C8H16N2O8S2 (P-1): theory against experiment

Volume
- calculated, rVV10: 9.015 Å³/atom
- calculated, HSE06+D3: 9.056 Å³/atom
- calculated, PET-MAD-S 1.6+D3(BJ) (machine-learned potential): 8.875 Å³/atom
- calculated, r²SCAN+D3(BJ): 8.864 Å³/atom
- calculated, r²SCAN+rVV10: 8.8 Å³/atom
- expt.: 9.32 Å³/atom (295 K, diffraction)